DFT results

[r2SCAN+D4] BOF (space group Pca21): volume = 9.2 Å³ per atom
[DFT-r2SCAN] ScPdGa4 (space group Cmcm): volume = 17.1 Å³ per atom
[DFT-r2SCAN] LuY2Pt (space group Pnma): volume = 27.3 Å³ per atom
[DFT-r2SCAN] Nb2VSiN (space group Cmcm): volume = 13.3 Å³ per atom
[r2SCAN+rVV10] Th2SbN2 (space group I4/mmm): volume = 22.5 Å³ per atom [experimental value: volume = 22.25 Å³/atom (diffraction)]
[DFT-r2SCAN] Ti3Nb2Ge3 (space group Cm): volume = 16.4 Å³ per atom
[DFT-r2SCAN] TlScO2 (space group R-3m): volume = 14.6 Å³ per atom
[DFT-r2SCAN] ZnPtV2O8 (space group C2/m): volume = 12.2 Å³ per atom
[r2SCAN+rVV10] SrCu2O2 (space group I41/amd), spin polarisation off: volume = 14.3 Å³ per atom
[r2SCAN+rVV10] LiIrSe2 (space group P-3m1): volume = 17.8 Å³ per atom
[DFT-r2SCAN] Cu2Al2HTe4 (space group P1): volume = 25.7 Å³ per atom
[r2SCAN+rVV10] potassium hexafluoroplatinate(IV) (space group Fm-3m): volume = 15.0 Å³ per atom [experimental value: K2PtF6 (P-3m1): volume = 14.81 Å³/atom (diffraction)]
[DFT-r2SCAN] RaNpN2 (space group R-3m): volume = 18.6 Å³ per atom
[DFT-PBE] vanadium diantimonide (space group I4/mcm): volume = 20.4 Å³ per atom [experimental value: volume = 20.18 Å³/atom (293 K, diffraction)]
[DFT-r2SCAN] Ni7B3 (space group P63mc): volume = 8.9 Å³ per atom
[DFT-r2SCAN] Sm2Bi4O9 (space group P2): volume = 17.4 Å³ per atom
[DFT-r2SCAN] La3Ir2Cu2Zn4 (space group Immm): volume = 19.5 Å³ per atom
[DFT-r2SCAN] lead hexafluorozirconate (space group Cmme): volume = 14.1 Å³ per atom
[DFT-r2SCAN] HeAl8 (space group Fm-3m), spin polarisation off: volume = 15.6 Å³ per atom
[r2SCAN+rVV10] Rb2PbTe2 (space group Pnma): volume = 43.5 Å³ per atom
[HSE06+D3] Sc16Sn4O19F18 (space group P1), no spin: volume = 11.9 Å³ per atom
[DFT-r2SCAN] ScNiAl2 (space group Cmcm): volume = 15.8 Å³ per atom
[DFT-r2SCAN] BaUSi2O8 (space group Cmcm): volume = 14.9 Å³ per atom
[r2SCAN+rVV10] Rb2BeS2 (space group Ibam): volume = 25.5 Å³ per atom